First-principles data

CuPbAs (P4/nmm) by r²SCAN => average volume per atom 21.3 Å^3/atom
NaTaN2 (I-42d) by r²SCAN => average volume per atom 15.6 Å^3/atom
Sc<sub>6</sub>CoTbI<sub>12</sub> (R-3) by r²SCAN+rVV10 => average volume per atom 33.0 Å^3/atom
Ga<sub>2</sub>Gd<sub>4</sub>O<sub>9</sub> (P2<sub>1</sub>/c) by HSE => average volume per atom 14.5 Å^3/atom
Sn<sub>2</sub>Cd<sub>2</sub>SbP<sub>3</sub> (C2) by r²SCAN => average volume per atom 27.6 Å^3/atom
Pb<sub>2</sub>Cu<sub>2</sub>Ca<sub>3</sub>P<sub>4</sub> (R-3m) by vdW-DF3-opt2 => average volume per atom 22.1 Å^3/atom
Np<sub>3</sub>Te<sub>4</sub> (I-43d) by r²SCAN+rVV10 => average volume per atom 30.1 Å^3/atom [experiment: volume = 29.71 Å³/atom (diffraction)]
Zr5PdSb3 (P63/mcm) by r²SCAN => average volume per atom 21.2 Å^3/atom
Au<sub>4</sub>ZrSc (P4/mmm) by r²SCAN => average volume per atom 18.5 Å^3/atom
stannite CdAg<sub>2</sub>GeSe<sub>4</sub> by r²SCAN+rVV10 => average volume per atom 26.0 Å^3/atom
TaRuO<sub>4</sub> (Cmmm) by r²SCAN => average volume per atom 11.3 Å^3/atom
Ba8PbSn7O16 (P1) by r²SCANh => average volume per atom 19.8 Å^3/atom
SrBa<sub>3</sub>N<sub>2</sub>F<sub>2</sub> (Cm) by HSE => average volume per atom 22.0 Å^3/atom
La4Pt2I (R-3m) by r²SCAN+rVV10 => average volume per atom 33.5 Å^3/atom
Ti2FeSi2 (C2/m) by r²SCAN => average volume per atom 14.0 Å^3/atom
IrMgGe (Pnma) by r²SCAN => average volume per atom 16.3 Å^3/atom
MnHf (Fd-3m) by r²SCAN => average volume per atom 17.5 Å^3/atom
B3 BeTe by r²SCAN => average volume per atom 22.6 Å^3/atom
CrBa<sub>15</sub>P<sub>48</sub> (P1) by r²SCAN+rVV10 => average volume per atom 24.7 Å^3/atom
IrB<sub>2</sub> (C2/m) by r²SCAN => average volume per atom 9.4 Å^3/atom
Ag(C<sub>4</sub>H<sub>6</sub>N<sub>2</sub>S)(NO<sub>3</sub>) (P2<sub>1</sub>) by r²SCAN+rVV10 => average volume per atom 10.7 Å^3/atom
Ni<sub>2</sub>ZrCaAs<sub>2</sub> (P6<sub>3</sub>/mmc) by r²SCAN+rVV10 => average volume per atom 17.4 Å^3/atom
Mg3HfCu8 (R3m) by r²SCAN => average volume per atom 14.1 Å^3/atom
V<sub>6</sub>Cu<sub>2</sub>O<sub>15</sub> (P-1) by r²SCAN => average volume per atom 11.6 Å^3/atom